Computed values

With GGA-PBEsol, we obtain for monoclinic lanthanum tantalate (LaTaO4) (C2/c) a density ρ of 7.851 g/cm³, an average nearest-neighbour interatomic distance of 1.985 Å, an a-axis length of 7.178 Å, a lattice parameter b of 11.38 Å, a c of 5.121 Å and a cell angle beta (conventional cell) of 129.0 °.
Experiment gives Si (Fd-3m) a volume of 20.02 Å³/atom (298 K, diffraction). Calculations on simple cubic silicon with vdW-DF-cx yield an average volume per atom of 16.4 Å³ per atom.
With SevenNet-l3i5+D3(BJ) (machine-learned potential), we obtain for trigonal PtSnS2Se2 (P3m1) an average volume per atom of 20.9 Å³ per atom.
With GGA-PBEsol, we obtain for cubic ordered Sn0.5Si0.5O2 (F-43m) (lattice fixed to that of TiSiO4) (remark: without LO-TO splitting) a top zone-centre optical mode of 1220 cm⁻¹.
With GGA-PBE, we obtain for orthorhombic NbTiO4 (Cmmm) (-2.25% strain applied along the [100] axis) an electronic density of states near the Fermi level (within about 0.2 eV) of 0.585 states/eV per atom.
Calculations on rhombohedral Sn2Ru3 (R-3m) with PET-OMat-S (machine-learned potential) yield an isotropic shear modulus μ (Hill approximation) of 24.99 GPa, a Hill-averaged Young's modulus of 71.06 GPa, a C11 of 200.0 GPa, a C12 of 177.6 GPa, a C13 of 83.46 GPa and a C33 of 275.8 GPa.
With GGA-PBEsol, we obtain for tetragonal GaTiLa2O6 (P4/mmm) (under an applied pressure of 20 GPa) (remark: doubtful) a total DOS at the Fermi energy of 0.361 states/eV per atom and a spin polarization near EF of 41.01 %.
With GGA-PBEsol, we obtain for rhombohedral GaV3Nb3Ge (R3) an average volume per atom of 15.0 Å³ per atom.
With HSE06 hybrid DFT, we obtain for tetragonal Hf2PbSrO6 (P4/mmm) a theoretical band gap Eg of 4.53 eV.
With GGA-PBE, we obtain for orthorhombic Al2ZnS2Se2 (Cmm2) an average volume per atom of 22.8 Å³ per atom.
Calculations on TaNbC2 (Pmm2) (on the lattice of TaNbN2) with GGA-PBE yield an electronic density of states near the Fermi level (within about 0.2 eV) of 0.712 states/eV per atom and a ⟨vF⟩ of 3.980 10⁵ m/s.
Calculations on Co2GaSn (P4/mmm) with GGA-PBE yield a theoretical band gap Eg of 0.00 eV.